Simulation summary

MS-B86bl run on VInO3 (R-3) finished: magnetic moment = 0.40 Bohr magnetons per atom
LDA run on CoLi₂Sr₂O₂S₂ (I4/mmm), +1.5% uniaxial strain along [001] finished: magnetic moment = 0.20 Bohr magnetons per atom
mBJ run on LiCo2GaSe4 (I-42m) finished: magnetic moment = 0.00 Bohr magnetons per atom
vdW-DF-cx+U run on Mn₂EuP₂ (P3̄m1), on the lattice of EuMn2As2 finished: magnetic moment = 2.26 Bohr magnetons per atom
vdW-DF2 run on D022 Pd₃V, +2% biaxial strain in the (001) plane finished: magnetic moment = 0.26 Bohr magnetons per atom
mBEEF run on GaCoMn₂ (F4̄3m), +3.6% biaxial strain in the (001) plane finished: magnetic moment = 2.01 Bohr magnetons per atom [measured: GaCoMn2 (F-43m): net moment 0.512 μB/atom (at 2 K, by magnetometry, on a single crystal)]
r²SCAN run on L12 NiPt₃ finished: magnetic moment = 0.45 Bohr magnetons per atom
r²SCAN run on MoNaCl₆ (R3̄), +3% uniaxial strain along [0001] finished: magnetic moment = 0.12 Bohr magnetons per atom
r2SCAN+SOC run on Gd₂Si₂O₇ (C2/m), +1.5% biaxial strain in the (100) plane, other dimensions held finished: magnetic moment = 1.27 Bohr magnetons per atom
GGA-PBEsol run on InNa₂Gd₃S₆ (C2/m) finished: magnetic moment = 1.75 Bohr magnetons per atom
PBEsol+SOC run on AuNi₄ (R3̄m) finished: magnetic moment = 0.47 Bohr magnetons per atom
r2SCAN-L run on PbInFeF6 (P3m1) finished: magnetic moment = 0.56 Bohr magnetons per atom
r2SCAN+SOC run on SnTlMn (I4mm) finished: magnetic moment = 1.31 Bohr magnetons per atom
GGA-PBEsol run on CuFe₂MnN (P4/mmm) finished: magnetic moment = 1.03 Bohr magnetons per atom
HISS run on VZnCaO₄ (Imma) finished: magnetic moment = 0.14 Bohr magnetons per atom
r2SCAN0 run on SrNi2F6 (P-31m) finished: magnetic moment = 0.44 Bohr magnetons per atom